Computed values

With r²SCAN, we obtain for YZr2Pt2Rh (I4mm, tetragonal) a calculated band gap of 0.00 eV.
With HSE06, we obtain for Y3Co2Ga (P4/mmm, tetragonal) (biaxial ε∥ = -0.75%, (001) plane) a calculated band gap of 0.00 eV.
Calculations on RbCdBiF6 (P312, trigonal) (cell parameters taken from RbHgBiF6) with HSE06 yield a calculated band gap of 5.86 eV.
With HSE06, we obtain for Ti2PbO2 (I4/mmm, tetragonal) (remark: doubtful: the cell isn't fully relaxed) a calculated band gap of 0.00 eV.
Calculations on Mn2RhB2 (Cmmm, orthorhombic) (strained +3% in shear between [010] and [001]) with PBEsol+SOC yield a calculated band gap of 0.00 eV.
Calculations on Al3PSb2 (P3m1, trigonal) with HSE06 yield a calculated band gap of 0.92 eV.
With HSE06, we obtain for MoTe2 (molybdenum(IV) telluride) (P-6m2, hexagonal) (biaxial ε∥ = +1%, (0001) plane) a calculated band gap of 1.44 eV. In experiments on unstrained MoTe2 (2H, P63/mmc), the band gap is 0.88 eV (300 K, infrared measurement at ambient conditions).
Calculations on Al2P (P-3m1, trigonal) with HISS yield a calculated band gap of 0.00 eV.
Calculations on YCdSi (P-62m, hexagonal) (cell parameters taken from YAgSi) with HSE06 yield a calculated band gap of 0.00 eV.
With GW (G0W0@r2SCAN), we obtain for tetragonal silicon(IV) sulfide (I-42d, tetragonal) (biaxial ε∥ = +1.6%, (001) plane) a calculated band gap of 4.85 eV.
With PBEsol, we obtain for SnCd2Zn2Te5 (R3m, rhombohedral) a calculated band gap of 0.59 eV.
With HSE06, we obtain for MoW7 (P4/mmm, tetragonal) a calculated band gap of 0.00 eV.